RPBE run on ZnO in F-43m, no. 216 finished: volume = 12.8 Å³ per atom; vs observed: ZnO (P63mc): volume = 11.80 Å³/atom (diffraction)
GGA-PBE run on AgRuOS in R3m finished: volume = 14.6 Å³ per atom
EAM (force field) run on Fe3Co2Ni in P4/mmm, no. 123, +0.5% isotropic strain within the (100) plane finished: volume = 11.4 Å³ per atom
GGA-PBEsol run on Zn6SeS2Te3 in P31m, no. 157, -0.8% isotropic strain within the (0001) plane finished: volume = 23.7 Å³ per atom